PBEsol gives Ta2HfSiC4 [P3m1, No. 156] a V/N of 13 Å³/atom.
r2SCAN gives SnZnTl2Se4 [I-42m, No. 121] a lowest ω_opt(Γ) (< 0 if imaginary) of 11.77 cm^-1.
PET-OMat-S (machine-learned potential) predicts that NbTi3Li2O8 [P4332, No. 212] has a polycrystalline longitudinal sound velocity of 6.471 km/s, a polycrystalline shear wave velocity of 3.187 km/s and a Debye characteristic temperature from elastic data of 477.6 K.
MEAM (force field) gives Ni3Fe4 [I4/mmm] (remark: without LO-TO splitting) a highest phonon wavenumber at q = 0 (without LO–TO splitting) of 297 cm^-1.
PBEsol predicts that CdRuBa2O6 [Fm-3m, No. 225] (cell parameters taken from Ba2RuZnO6) has a magnetic moment per atom of 0.2 Bohr magnetons per atom.
PET-OMat-S (machine-learned potential) gives PdSrS [I41md, No. 109] an elastic tensor component C44 of 19.91 GPa, a Voigt-Reuss-Hill Poisson ratio ν_VRH of 0.339, a polycrystalline longitudinal sound velocity of 4.240 km/s, a polycrystalline shear wave velocity of 2.091 km/s and a Debye characteristic temperature from elastic data of 249.4 K.
vdW-DF gives Y3PBi2 [P-3m1, No. 164] (remark: doubtful: it includes the strain energy of another functional's geometry) a ΔHf of -1.2 eV per atom.
r2SCAN gives Ta2Sr2O7 [Cmc21, No. 36] a distance from oxygen to the furthest atom in its first coordination sphere of 2.167 angstrom.
r2SCAN predicts that RuCaBa2Se6 [I4/m, No. 87] ((001) plane strained biaxially by +1.2%) has a density of states N(E) averaged over approximately EF ± 0.2 eV of 0.440 states/eV per atom, a highest spin moment of any atom of 0.001 Bohr magnetons, an energy relative to the unstrained structure of 3.466 meV/atom and a ⟨σ∥⟩ (tension positive) of 1.597 GPa.
HSE06 predicts that In5GaN5As [Cm] (+2% biaxial strain in the (001) plane) has a density of states N(E) averaged over approximately EF ± 0.4 eV of 0.043 states/eV per atom.
PBEsol predicts that Co2PtNiN [P4/mmm] (at 10 GPa) has a bulk modulus B of 304 GPa.
r2SCAN predicts that Ag3CuTi4Zr4 [Cm, No. 8] ((010) plane strained biaxially by -1.5%) has an a of 8.708 angstrom, a lattice parameter b of 8.983 angstrom, a unit-cell parameter c of 6.070 angstrom, a density ρ of 7.068 g/cm^3, a mean NN distance of 2.785 angstrom and a shortest center-to-vertex distance in the Zr coordination polyhedron of 2.898 angstrom.
r²SCAN-L gives tetragonal WO3 [P4/ncc] a V/N of 14 Å³/atom. As measured, it has a volume of 13.74 Å³/atom (diffraction).
MS1 predicts that GaNi5Ti4 [P4/mmm, No. 123] has a density of states N(E) averaged over approximately EF ± 0.2 eV of 0.999 states/eV per atom.
r2SCAN predicts that AlNiMg2 [P63/mmc, No. 194] (uniaxial [1-100] strain of +1.5%) has a density of states N(E) averaged over approximately EF ± 0.2 eV of 0.338 states/eV per atom, an energy relative to the unstrained structure of 1.156 meV/atom and a σ (uniaxial, tension positive) of 1.410 GPa.
TM predicts that ReLaK2N4 [I-4, No. 82] has a me* of 0.89 m_e.
PBEsol predicts that La2MnAlO6 [R-3] has a lowest ω_opt(Γ) (< 0 if imaginary) of -131.6 cm^-1.
PET-OMat-S (machine-learned potential) predicts that Au8Mg3 [C2/m] has a ΔHf of -0.4 eV per atom.
OFR2 gives PbHgY [P63mc, No. 186] (remark: doubtful: it includes the strain energy of another functional's geometry) a ΔHf of -0.4 eV per atom.
PBEsol gives SnPd3Sr4 [Pmm2, No. 25] a density ρ of 5.729 g/cm^3, a mean NN distance of 2.928 angstrom, an a of 4.341 angstrom, a lattice parameter b of 4.658 angstrom, a unit-cell parameter c of 11.30 angstrom and a ⟨d⟩ from the Pd site to its 2 NNs of 2.738 angstrom.
PBEsol predicts that Ru2RhNiAl4 [P4mm] has a lowest ω_opt(Γ) (< 0 if imaginary) of 98.56 cm^-1.
PBEsol+DMFT gives MnTlAgTe2 [F222, No. 22] (external pressure of 1.5 GPa) a calculated energy band gap of 1.1 eV.
PBEsol predicts that InBa2P2 [Cmc21, No. 36] ((001) plane strained biaxially by +1.5%) (remark: doubtful) has a density of states N(E) averaged over approximately EF ± 0.2 eV of 0.337 states/eV per atom.
PBEsol predicts that TaLi7O6 [R3, No. 146] ((10-10) plane strained biaxially by +1%) has a hole conductivity effective mass (directional harmonic mean) of 1.160 m_e, an energy relative to the unstrained structure of 0.814 meV/atom and a ⟨σ∥⟩ (tension positive) of 1.854 GPa.
PBEsol gives ZnCu2AuSc4 [R-3m, No. 166] a density of states N(E) averaged over approximately EF ± 0.2 eV of 0.780 states/eV per atom, a G_Hill of 40.95 GPa, a VRH-averaged elastic modulus E of 107.9 GPa, an elastic tensor component C11 of 164.4 GPa, an elastic tensor component C12 of 71.57 GPa and an elastic tensor component C13 of 61.63 GPa.
M06-SX predicts that Sn3Cd3Se5Te [P3m1] (on the lattice of Sn3Ge3Se5Te) (remark: doubtful: the gap is so narrow that the bands may be crossed or inverted) has a calculated minimum direct band gap of 0.601 eV.
SevenNet-l3i5 (machine-learned potential) predicts that Re3Si [Fm-3m, No. 225] has a lowest ω_opt(Γ) (< 0 if imaginary) of 73.81 cm^-1.
r2SCAN gives Cu2AgO4 [Imma, No. 74] ((010) plane strained biaxially by -1%) (remark: doubtful: two programs disagree under PBEsol) an a of 5.927 angstrom.
optPBE-vdW gives Ti2AlC MAX phase [P63/mmc] (+1.5% biaxial strain in the (10-10) plane) a V/N of 14 Å³/atom.
r2SCAN predicts that Pt5InGe [P4/mmm] (-0.75% biaxial strain in the (001) plane) has a relative change in the (001) interplanar spacing of 0.889 %.
rigid-ion Morse (force field) gives Sn2SrBa2O7 [I4/mmm, No. 139] a V/N of 15 Å³/atom.
PBEsol predicts that Sn4Co [P4/nbm, No. 125] ((001) plane strained biaxially by +1%) has an a of 6.223 angstrom, a unit-cell parameter c of 5.673 angstrom, a density ρ of 8.068 g/cm^3, a mean NN distance of 2.682 angstrom, a shortest center-to-vertex distance in the Co coordination polyhedron of 2.682 angstrom and a distance from cobalt to the furthest atom in its first coordination sphere of 2.682 angstrom.